r²SCAN+rVV10 run on TaZrSe₃Te (No. 156), 4 GPa finished: density of states within about 0.2 eV of the Fermi level = 0.619 states/eV per atom
HSE06+BSE run on lutetium(III) oxide (No. 62) finished: refractive index at 589 nm with excitons = 2.132; vs lab value: Lu2O3 (Ia-3): refractive index = 1.91 (ceramic)
r²SCAN+D3(BJ) run on MoSSe (Cm), +2.25% biaxial strain in the (100) plane finished: theoretical band gap = 0.61 eV; vs lab value: MoSSe (P3m1): band gap = 1.96 eV (film, 1 layer, 13 K, scanning tunnelling spectroscopy)
PBEsol+D3(BJ) run on BeMgSi2P4 (I-4) finished: theoretical band gap = 1.27 eV
r²SCAN+rVV10 run on tetragonal copper cadmium germanium selenide, under biaxial strain of -3.6% in the (001) plane finished: volume = 22.2 Å³/atom
HSE06 run on ordered Mg₀.₂₅Cd₀.₇₅Se (No. 215) finished: formation energy = -0.93 eV/atom
PBEsol+DMFT run on Ni₂As (No. 129), lattice parameters set to Cu₂As values finished: largest lasting moment of a d shell in the paramagnet = 0.144 μB, largest instantaneous moment of a d shell = 1.027 μB, mass enhancement of the quasiparticles = 1.564
LDA run on LaO (I-43m) finished: density of states within about 0.2 eV of the Fermi level = 0.668 states/eV per atom
r²SCAN+rVV10+SOC run on SrGeBr6 (Fm-3m) finished: hole mass (harmonic mean over directions) = 1.571 m_e
r2SCAN run on Nb₂HfSi₂C₅ (No. 156) finished: formation energy = -0.12 eV/atom
r2SCAN run on Cu3AuInSn (P3m1) finished: density of states within about 0.2 eV of the Fermi level = 0.316 states/eV per atom, Drude plasma energy (mean over directions) = 7.135 eV, Drude plasma energy (in the basal plane) = 7.382 eV, Drude plasma energy (along c) = 6.611 eV, resistivity times mean free path, ρλ (mean over directions) = 10.48 10⁻¹⁶ Ω m², resistivity times mean free path, ρλ (in the basal plane) = 9.856 10⁻¹⁶ Ω m²
r²SCAN+D3(BJ)-ATM run on GaIn₃Se₂S₂ (No. 160), under biaxial strain of +1% in the (0001) plane finished: energy relative to the unstrained cell = 1.671 meV/atom, mean in-plane stress, positive in tension = 0.974 GPa
PBEsol run on SnLiP (No. 186) finished: formation energy = -0.17 eV/atom
SevenNet-l3i5 (machine-learned potential) run on InLaF₆ (No. 225) finished: shear modulus (Hill average) = 22.27 GPa, Young's modulus (Hill average) = 60.08 GPa, elastic constant C11 = 168.5 GPa, elastic constant C12 = 15.11 GPa, elastic constant C44 = 6.36 GPa, Poisson's ratio (Hill average) = 0.349
GW (G0W0 from HSE06) run on CdAgCuGeS₂Te₂ (No. 5), lattice parameters set to CuAgCdSiS₂Te₂ values finished: theoretical band gap = 0.85 eV
r2SCAN run on HfSiC₂ (No. 186) finished: formation energy = -0.21 eV/atom
PBEsol run on ordered Hf₀.₅Zr₀.₅O₂ (No. 7), under biaxial strain of +1% in the (001) plane finished: volume = 11.3 Å³/atom
r²SCAN+D3(BJ) run on Zn₂NbTi (No. 123) finished: volume = 15.2 Å³/atom
HSEsol run on ZnTl₂F₄ (No. 139) (remark: without LO-TO splitting) finished: highest zone-center phonon frequency = 399 cm-1
HISS+SOC run on BaSn2Ge2 (I4/mmm) finished: theoretical band gap = 0.00 eV
r²SCAN+D3(BJ) run on InPdRuMg (No. 216), under biaxial strain of -0.8% in the (111) plane finished: theoretical band gap = 0.00 eV
rVV10 run on In2Ga2STe3 (P3m1), +1.5% biaxial strain in the (0001) plane (remark: without LO-TO splitting) finished: highest zone-center phonon frequency = 258 cm-1
r2SCAN run on LuInS2 (P63/mmc) finished: volume = 24.5 Å³/atom
r²SCAN+rVV10 run on NaSnBr3 (Cmc21) finished: formation energy = -1.36 eV/atom